[HSE] CaSnSe2 (Imma): theoretical band gap = 0.68 eV
[HSE] MnTiO4 (Cmmm): theoretical band gap = 1.80 eV
[HSE] PbO2 (Pbca): theoretical band gap = 0.38 eV; vs experiment: PbO2 (β, P42/mnm): optical gap 1.7 eV
[HSE] AgAl5S8 (Pmma): theoretical band gap = 2.49 eV
[GGA-PBEsol] Ti2Nb3S4 (C2/m): theoretical band gap = 0.00 eV
[r²SCAN] ilmenite-type AgSbO3: theoretical band gap = 0.65 eV; vs experiment: band gap 2.5 eV (ilmenite, ceramic, 300 K, spectroscopic ellipsometry)
[HSE] CuV(PO4)2 (P2_1/m): theoretical band gap = 2.74 eV
[HSE] SrC2O2N2 (R3c): theoretical band gap = 5.56 eV